{"formula": "TaBiSn2O6", "sg": "R-3", "xc": "PBEsol", "volume per atom [A^3/atom]": 14.4}
{"formula": "MgSnO2", "sg": "P4/nmm", "xc": "SevenNet-0 (machine-learned potential)", "remark": "doubtful: it includes the strain energy of another functional's geometry", "formation energy per atom [eV atom⁻¹]": -1.79}
{"formula": "Pb2ZrTiO6", "sg": "P4/mmm", "xc": "r²SCAN", "theoretical band gap Eg [eV]": 2.03}
{"formula": "Sn4RuCo", "sg": "P4/mmm", "xc": "PBEsol", "volume per atom [A^3/atom]": 20.0}
{"formula": "MoZnSr2O6", "sg": "I4/m", "xc": "r²SCAN", "theoretical band gap Eg [eV]": 2.52, "observed": "band gap 2.7 eV (powder, diffuse reflectance)"}
{"formula": "TeS2", "sg": "P43212", "xc": "PET-MAD-S 1.6 (machine-learned potential)", "remark": "without LO-TO splitting", "maximum zone-center phonon frequency (no LO-TO splitting) [cm-1]": 352}
{"formula": "m-HfO2", "xc": "MACE-MPA-0 (machine-learned potential)", "volume per atom [A^3/atom]": 11.8, "observed": "volume 11.53 Å³/atom (diffraction)"}
{"formula": "Al6P2As3Sb", "sg": "P3m1", "xc": "SCAN", "theoretical band gap Eg [eV]": 0.00}
{"formula": "cubic TiSrO3", "sg": "Pm-3m", "case": "optimized from Pm-3m input geometry", "xc": "MACE-MPA-0 (machine-learned potential)", "volume per atom [A^3/atom]": 12.3, "observed": "volume 11.91 Å³/atom (diffraction)"}
{"formula": "ordered WS0.5Se1.5", "case": "atomically thin sheet, +3% in-plane uniaxial strain perpendicular to the shortest lattice vector", "xc": "PBE", "theoretical lowest direct band-gap energy E_dir [eV]": 1.441}
{"formula": "Fe7CuC2", "sg": "P4/mmm", "case": "-1.5% equibiaxial strain in (001), other strain components zero", "xc": "LDA", "remark": "doubtful", "DOS(EF) [states/eV per atom]": 0.600, "strain energy [meV per atom]": 9.745}
{"formula": "In2SeS", "sg": "P-3m1", "xc": "r2SCAN+rVV10", "G_VRH [GPa]": 16.18, "VRH Young's modulus [GPa]": 41.11, "C11 [GPa]": 75.29, "C12 [GPa]": 25.94, "C13 [GPa]": 13.31}